DFT results

CrMnRh6 (space group P-6m2), neutral chromium-on-rhodium antisite defect (Cr_Rh) (site 2 of 2), pure-element reservoirs, 24-atom supercell; PBEsol (remark: doubtful); defect formation energy: -0.03 eV
Pd2SSe2Te (space group P2_1); PBEsol; energy of formation: -0.27 eV per atom
BiO2Sc2 (space group I4/mmm), (101) surface plane, slab thickness = 10.5 Å; r²SCAN+D3(BJ)-ATM (remark: doubtful); density of states within about 0.2 eV of the Fermi level: 0.093 states/eV per atom
magnesium sesquicarbide (Mg2C3) (space group C2/m), zinc on the magnesium site (Zn_Mg), 1/24 substitution; AM05 (remark: doubtful: it includes the strain energy of another functional's geometry); substitution energy: 1.45 eV
LaSc2Zn (space group P4/mmm), neutral lanthanum-on-scandium antisite defect (La_Sc), simulation box of 32 atoms; PBEsol; density of states within about 0.4 eV of the Fermi level: 1.165 states/eV per atom
Bi2In2Te5 (space group P-3m1), zinc on the indium site (Zn_In), 1/8 substitution; MACE-MPA-0 (machine-learned potential) (remark: doubtful: it includes the strain energy of another functional's geometry); substitution energy: -0.31 eV
rhombohedral antimony; r2SCAN; lattice constant a: 4.339 Å; lattice constant c: 11.68 Å; density: 6.373 g/cm³; mean distance to the nearest neighbour: 2.920 Å; mean distance from Sb to its 3 nearest neighbours: 2.920 Å [expt.: a = 4.308 Å (grey, rhombohedral), density = 6691 kg/m³ (293 K)]
LaAg3Zn2 (space group P63/mmc); HISS; density of states within about 0.4 eV of the Fermi level: 0.393 states/eV per atom
In3Sr2 (space group C2/m), cadmium on the indium site (Cd_In) (9-fold site), 1/18 substitution; HSE06 (remark: doubtful: it includes the strain energy of another functional's geometry); substitution energy: 0.31 eV
Ir5Co4 (space group I4/mmm), neutral N interstitial, 27-atom cell; r2SCAN (remark: not the ground state); largest shift of a host atom: 0.119 Å
CaY2Au2CuIn3 (space group Amm2); r2SCAN; volume: 22.2 Å³ per atom
C2NbSi (space group Pmn2_1), (100) surface plane, slab thickness = 7.9 Å; MVS; density of states within about 0.2 eV of the Fermi level: 0.342 states/eV per atom
BPSe4 (space group I-4); HSE06; computed widest gap near the Fermi level: 2.038 eV; computed gap between filled and empty levels: 2.038 eV
Ag8Sb (space group I4/mmm), (100) surface plane, slab thickness = 4.3 Å; r2SCAN; density of states within about 0.2 eV of the Fermi level: 0.385 states/eV per atom
Cl4MgTl2 (space group C2/m), (110) surface plane, slab thickness = 10.8 Å; HSE06; ionization potential: 6.77 eV
cubic perovskite thallium manganese chloride (space group Pm-3m), neutral missing chlorine atom (v_Cl), pure-element reservoirs, 30-atom supercell; PBEsol; defect formation energy: 3.64 eV
L12 NbRh3, (311) surface plane, slab thickness = 4.6 Å; r²SCAN+rVV10; work function: 4.44 eV
B2Co3O6 (space group Pnnm); r2SCAN (remark: not the ground state); lattice constant a: 4.532 Å; lattice constant b: 5.457 Å; lattice constant c: 8.368 Å [expt.: a = 4.529, b = 5.462, c = 8.436 Å (diffraction, on the paper's own axes)]
CdTe5Zn4 (space group I-4); HSE06; computed smallest direct gap: 1.993 eV
calcium hexafluorotitanate (CaTiF6) (space group Fm-3m), (001) surface plane, slab thickness = 8.2 Å; PBEsol; surface energy: 0.25 J/m²
Cu2HgBr3I (space group Cm), neutral Br vacancy (site 1 of 2), 35-atom cell, from the pure elements; PET-OMat-S (machine-learned potential); defect formation energy: 1.28 eV
Cd2PoS (space group I-42d); HSE06; volume: 31.3 Å³ per atom
AsMnOZn (space group P4/nmm), neutral oxygen self-interstitial (O_i), simulation box of 32 atoms; PBEsol (remark: doubtful); net spin moment of the cell: 1.569 μB
Ag3Ca2Sc (space group P4/mmm); r2SCAN; density of states within about 0.4 eV of the Fermi level: 0.694 states/eV per atom
chalcopyrite zinc tin antimonide, manganese on the tin site (Mn_Sn), 25% Mn substitution; PBEsol (remark: doubtful: the moment doesn't fit the electron count, so bands are partly filled on this k-mesh); computed gap between filled and empty levels: 0.000 eV
Y8SnSb3Te4 (space group R-3m), neutral Y vacancy (next to 3 Sb and 3 Te), 32-atom cell; HISS; density of states within about 0.4 eV of the Fermi level: 0.204 states/eV per atom
Mo2Ta5, (001) thin film, roughly 14 Å in thickness, a {310} face of the cubic parent, outermost tantalum substituted with niobium; HSE06; density of states within about 0.2 eV of the Fermi level: 0.670 states/eV per atom
SiP (space group P-3m1), neutral P vacancy, 36-atom cell, P-rich; rVV10 (remark: doubtful); defect formation energy: 2.78 eV
BMoTa, (001) thin film, ≈8-Å-thick layer with the outermost Mo substituted by W, indices in the ordered crystal's lattice basis; r2SCAN; work function: 3.88 eV
akimotoite (magnesium metasilicate), molybdenum on the magnesium site (Mo_Mg), 1/8 substitution; EV93; net spin moment of the cell: 2 μB; largest spin moment on one atom: 1.654 μB
Ca4S3 (space group R-3m); N12; density of states within about 0.2 eV of the Fermi level: 0.211 states/eV per atom
cubic sodium tetraselenophosphate; HSE06; computed widest gap near the Fermi level: 2.179 eV; computed gap between filled and empty levels: 2.179 eV